{"formula": "AgAu5Ga2", "sg": "I4/mmm", "xc": "PET-MAD-S 1.6 (machine-learned potential)", "remark": "doubtful: it relaxed to a cell whose proportions differ from the given one's by over 8%", "lowest optical phonon at the zone centre (negative if imaginary) [cm⁻¹]": -49.36}
{"formula": "ordered Mg0.5Zn0.5O", "sg": "P63mc", "xc": "DFT (r2SCAN)", "volume [Å³ per atom]": 11.8}
{"formula": "ZnO (zinc(II) oxide)", "sg": "R3m", "case": "under uniaxial strain of +3% in the [0001] direction", "xc": "DFT (r2SCAN)", "volume [Å³ per atom]": 12.0, "experiment": "unstrained ZnO (P63mc): volume 11.90 Å³/atom (293 K, diffraction)"}
{"formula": "A15 Nb3Si", "sg": "Pm-3n", "case": "+3% biaxial strain in the (001) plane, other dimensions held", "xc": "hybrid DFT (HSE06)", "calculated band gap [eV]": 0.00, "experiment": "unstrained Nb3Si (A15, Pm-3n): band gap 0 eV (a metal, no gap)"}
{"formula": "BeO (beryllia)", "sg": "P63/m", "xc": "DFT (PBEsol)", "elastic constant C33 [GPa]": 361.3, "elastic constant C44 [GPa]": 99.88, "Poisson's ratio (Hill average)": 0.261, "longitudinal speed of sound in a polycrystal [km/s]": 10.93, "transverse speed of sound in a polycrystal [km/s]": 6.214, "elastic Debye temperature [K]": 1022, "experiment": "BeO (P63mc): Poisson's ratio 0.26 (ceramic), transverse speed of sound 7.11 km/s (isotropic average), Debye temperature 1180 K (calorimetric); BeO (wurtzite, P63mc): longitudinal speed of sound 12.157 km/s (298 K, Hill average from single-crystal constants, ultrasonic pulse)"}
{"formula": "CuB2O4 (copper metaborate)", "sg": "C2/c", "xc": "hybrid DFT (HSE06)", "remark": "not the ground state", "magnetic moment [μB per atom]": 0.14}
{"formula": "Bi2GeO5", "sg": "Cmc21", "case": "(001) biaxial strain, ε = +1%", "xc": "DFT (PBEsol)", "volume [Å³ per atom]": 14.6, "experiment": "unstrained Bi2GeO5 (Cmc21): volume 14.46 Å³/atom (diffraction)"}
{"formula": "2H-tantalum diselenide", "sg": "P63/mmc", "case": "+3.38% shear, axes [1-100] and [0001]", "xc": "DFT (LDA)", "density of states within about 0.2 eV of the Fermi level [states/eV per atom]": 0.833, "energy relative to the unstrained cell [meV/atom]": 0.538, "shear stress [GPa]": 0.243}
{"formula": "CoNiCuAl3", "sg": "P3m1", "case": "+1.6% biaxial strain in the (11-20) plane", "xc": "MS-PBEl", "calculated band gap [eV]": 0.00}
{"formula": "ZrCdGa2", "sg": "P4/mmm", "xc": "hybrid DFT (HSE06)", "elastic constant C13 [GPa]": 60.54, "elastic constant C33 [GPa]": 189.2, "elastic constant C44 [GPa]": 47.90, "Poisson's ratio (Hill average)": 0.265, "longitudinal speed of sound in a polycrystal [km/s]": 4.731, "transverse speed of sound in a polycrystal [km/s]": 2.675}
{"formula": "MgAu2ZnGa", "sg": "P3m1", "xc": "DFT (r2SCAN)", "remark": "without LO-TO splitting", "highest zone-center phonon [cm⁻¹]": 273}
{"formula": "La2Hf2O7", "sg": "C2/m", "case": "on the lattice of La2Ti2O7", "xc": "DFT (r2SCAN)", "calculated smallest direct gap [eV]": 4.383}
{"formula": "YMoN3", "sg": "P21/m", "xc": "hybrid DFT (HSE06)", "lattice constant a [Å]": 5.544, "lattice constant b [Å]": 3.654, "lattice constant c [Å]": 7.976, "density [g/cm³]": 4.955, "mean distance to the nearest neighbour [Å]": 1.929, "β of the conventional cell [°]": 109.8}
{"formula": "Mg2SnSiN4", "sg": "I-42m", "xc": "hybrid DFT (HSE06)", "calculated band gap [eV]": 2.67}
{"formula": "Pb2Zn2Se3Te", "sg": "C2", "xc": "DFT (r2SCAN)", "volume [Å³ per atom]": 31.2}
{"formula": "Rb2AuCuSe2", "sg": "C2/m", "case": "under uniaxial strain of +2% in the [001] direction", "xc": "DFT (r2SCAN)", "lowest optical phonon at the zone centre (negative if imaginary) [cm⁻¹]": 24.29, "mean electronic relative permittivity": 4.340, "long-wavelength refractive index (mean over directions)": 2.083}
{"formula": "BeHgMg2S4", "sg": "R3m", "xc": "SevenNet-l3i5 (machine-learned potential)", "bulk modulus [GPa]": 56}
{"formula": "Zn3NCl2I", "sg": "Pm", "xc": "GLLB-SC", "remark": "doubtful", "hole mass (harmonic mean over directions) [m_e]": 0.506}
{"formula": "MgSc3Ag2", "sg": "P4/mmm", "case": "constrained to the MgSc3Pd2 lattice", "xc": "DFT (r2SCAN)", "lowest optical phonon at the zone centre (negative if imaginary) [cm⁻¹]": 84.30}
{"formula": "GeS2 (germanium(IV) sulfide)", "sg": "Fdd2", "case": "+4.5% shear, axes [001] and [010]", "xc": "DFT (r2SCAN)", "mean distance to the nearest neighbour [Å]": 2.225, "shortest distance from S to its first shell of neighbours [Å]": 2.218, "longest distance from S to its first shell of neighbours [Å]": 2.234}
{"formula": "AgCu2Al2", "sg": "P3m1", "xc": "DFT (LDA)", "density of states within about 0.2 eV of the Fermi level [states/eV per atom]": 0.239}
{"formula": "ZrSi2O6", "sg": "P-31m", "xc": "OFR2", "volume [Å³ per atom]": 9.5}
{"formula": "Sc2SiO5 (scandium oxyorthosilicate)", "sg": "Cmc21", "xc": "DFT (r2SCAN)", "transverse speed of sound in a polycrystal [km/s]": 4.664, "elastic Debye temperature [K]": 685.2}
{"formula": "Ag5Zn", "sg": "Pmmm", "xc": "GAM", "formation energy [eV per atom]": -0.01}